Task: estimate the HSE06 hybrid DFT result for TlScThF₈ (Amm2, #38).
Answer: calculated least direct gap 5.23 eV

Task: estimate the HSE06 hybrid DFT result for NbCoGe (F4̄3m, #216).
Answer: calculated least direct gap 2.00 eV

Q: What does HSE06 hybrid DFT give for Mn₂SiSe₄ (Pnma, #62)?
A: The calculated least direct gap is 1.87 eV.

Task: estimate the r2SCAN+rVV10 result for CsNiI₃ (Pm3̄m, #221).
Answer: calculated least direct gap 0.38 eV
Measurements on CsNiI3 (P63/mmc) find an optical gap of 1.47 eV (powder, diffuse reflectance).

Task: estimate the HSE06 hybrid DFT result for NaMoSi2O6 (P-1).
Answer: calculated least direct gap 3.99 eV and density 4.02 g/cm³

Q: What does r2SCAN+U+rVV10 give for K2NiBrCl4 (P4/mmm)?
A: The calculated least direct gap is 0.44 eV.

Q: What does HSEsol give for In₂AlP₃ (Cmc2₁, #36)?
A: The calculated least direct gap is 2.29 eV, the density is 4.16 g/cm³ and the energy above competing phases is 3 meV/atom.

Q: What does HSE06 hybrid DFT give for BiRhS (P2₁3, #198)?
A: The calculated least direct gap is 1.32 eV.